| Compound | Space group | Case | Method | Result | experimental value |
|---|---|---|---|---|---|
| SrCaCr2P2 | P4mm | - | r2SCAN | theoretical density 3.95 g/cm³; energy relative to the most stable decomposition products 62 meV per atom; cohesive energy per atom 3.75 eV/atom; density of states at the Fermi level 0.08 per eV per atom | - |
| hexagonal dysprosium hydroxide | - | - | r2SCAN | mean atomic volume 8.6 Å^3/atom | volume = 8.74 Å³/atom (diffraction) |
| RbMoBr4 | C2/c | - | r2SCAN | maximum local magnetic moment 2.16 μB; magnetic polarization J 0.00 T; energy of the lowest non-ferromagnetic order relative to the ferromagnetic state -11 meV per magnetic atom | - |
| Mg4Bi3 | R3c, #161 | - | PBE | mean atomic volume 26.6 Å^3/atom | - |
| ZrW2Si6 | I4/mmm, #139 | no spin | r2SCAN | mean atomic volume 14.3 Å^3/atom | - |
| Sr2CrRuO6 | P63mc | - | r2SCAN | theoretical density 5.73 g/cm³; energy relative to the most stable decomposition products 31 meV per atom; cohesive energy per atom 5.44 eV/atom | - |
| NaH2BS3O12 | C2, #5 | - | r2SCAN+rVV10 | mean atomic volume 14.2 Å^3/atom | - |
| Be4In3Al5S16 | Pm | - | DD-RSH-CAM with spin-orbit coupling | theoretical bandgap energy 3.21 eV | - |
| V2ReIr | Fm-3m, #225 | no spin | r2SCAN | theoretical density 14.54 g/cm³; cohesive energy per atom 6.38 eV/atom; density of states at the Fermi level 1.26 per eV per atom | - |
| Re3Rh | P6_3/mmc, #194 | - | r2SCAN | modulus of elasticity in shear 187 GPa; tensile modulus 478 GPa | - |
| Fe5Sn | F-43m, #216 | transition: Curie | PBE linear response, Monte Carlo | Curie point from linear-response theory 909 K | - |
| sodium chromate | Cmcm, #63 | - | r2SCAN | net spin moment 0.00 μB/atom | - |